Simulation summary

[DFT-r2SCAN] Ag2CdGeTe3Se in P1, #1: cell volume per atom = 30.8 Å³ per atom
[r2SCAN+rVV10] LaTh4N5 in I4/m, #87: cell volume per atom = 17.3 Å³ per atom
[r2SCAN+rVV10] Cs2NaRhF6 in Fm-3m: cell volume per atom = 16.2 Å³ per atom
[r2SCAN+U] MgV4O8 in P-1, #2: cell volume per atom = 11.1 Å³ per atom
[DFT-r2SCAN] LiGeBO4 in I-4: cell volume per atom = 10.0 Å³ per atom [measured: volume 9.99 Å³/atom (diffraction)]
[r2SCAN+rVV10] La2Ni5B4 in C2/m: cell volume per atom = 12.5 Å³ per atom [measured: volume 12.73 Å³/atom (diffraction)]
[HSEsol] Y3SbO6 in R-3, #148: cell volume per atom = 14.8 Å³ per atom
[DFT-r2SCAN] UFeGa in Amm2: cell volume per atom = 17.3 Å³ per atom
[DFT-r2SCAN] Zr5C4O in R-3m, #166: cell volume per atom = 12.9 Å³ per atom
[DFT-r2SCAN] SrTa2O3(PO4)2 in R-3m: cell volume per atom = 13.9 Å³ per atom
[DFT-r2SCAN] Ba3HfTa4O15 in Pc, #7: cell volume per atom = 14.1 Å³ per atom
[r2SCAN+rVV10] Y5Al3C4 in P4/mbm, #127: cell volume per atom = 17.3 Å³ per atom
[DFT-r2SCAN] FeVTe2 in P-3m1: cell volume per atom = 22.5 Å³ per atom
[r2SCAN+rVV10] Sr2SiS4 in P21, #4: cell volume per atom = 24.1 Å³ per atom
[r2SCAN+rVV10] GeAsSe in Pnna, #52: cell volume per atom = 25.7 Å³ per atom [measured: volume 24.94 Å³/atom (diffraction)]
[DFT-r2SCAN] KCdGe in P21/c, #14: cell volume per atom = 27.9 Å³ per atom
[DFT-r2SCAN] TbCoSi in Pnma, #62: cell volume per atom = 16.7 Å³ per atom
[DFT-r2SCAN] La8Ir24Al15Sn in Cmm2, #35: cell volume per atom = 17.7 Å³ per atom
[DFT-r2SCAN] Cu6Zn3Sn3Se4S8 in Cm, #8: cell volume per atom = 20.8 Å³ per atom
[r2SCAN+U] Th2S3-type titanium(III) oxide: cell volume per atom = 9.2 Å³ per atom [measured: Ti2O3 (R-3c): volume 10.44 Å³/atom (diffraction)]
[r2SCAN+rVV10] Mg4Mo2O9 in C2/c: cell volume per atom = 10.5 Å³ per atom
[DFT-r2SCAN] Ac2TlIn in Fm-3m: cell volume per atom = 34.9 Å³ per atom
[DFT-r2SCAN] SrRh4As3 in Pnma: cell volume per atom = 18.2 Å³ per atom
[r2SCAN+rVV10] Y3CoO6 in R-3, #148: cell volume per atom = 12.9 Å³ per atom
[r2SCAN+D4] GeAs2Te4 in R-3m: cell volume per atom = 27.6 Å³ per atom
[DFT-r2SCAN] Ta2Cr3Si in P63/mmc, #194: cell volume per atom = 13.6 Å³ per atom
[r2SCAN+rVV10] Ag4Sn in P21/m, #11: cell volume per atom = 18.1 Å³ per atom
[DFT-r2SCAN] Lu7Y8InO16(O2)8 in Cm, #8: cell volume per atom = 12.5 Å³ per atom
[r2SCAN+rVV10] Co3O4 (cobalt(II,III) oxide) in Fd-3m, #227: cell volume per atom = 9.2 Å³ per atom [measured: volume 9.37 Å³/atom (diffraction)]
[DFT-r2SCAN] Ti2MoCu in P4/mmm, #123: cell volume per atom = 15.1 Å³ per atom
[DFT-r2SCAN] NiPtGa in C2/m, #12: cell volume per atom = 13.2 Å³ per atom
[DFT-HSE06] Mg4As2S in I-42d, #122: cell volume per atom = 18.8 Å³ per atom